- Ag4AlGa3Te8 (silver aluminum gallium telluride) (P1): r2SCAN (remark: doubtful: it includes the strain energy of another functional's geometry) ΔEf -0.31 eV/atom
- IrPt intermetallic (R-3m): PBEsol incompressibility 339 GPa; vs lab value: Ir0.5Pt0.5 (fcc solid solution, Fm-3m): bulk modulus = 321 GPa (300 K, synchrotron XRD in diamond anvil cell)
- Ba4Sr6PdAu (Pmmm): BEEF-vdW D(E) averaged from about 0.4 eV below to about 0.4 eV above EF 1.108 states/eV per atom
- Fe4CoPd2Ni intermetallic (I4/mmm), +2.4% biaxial strain in the (001) plane, other dimensions held: SevenNet-l3i5 (machine-learned potential) E_strained − E_unstrained 12.78 meV atom⁻¹, average in-plane normal stress (+ tensile, − compressive) 6.283 GPa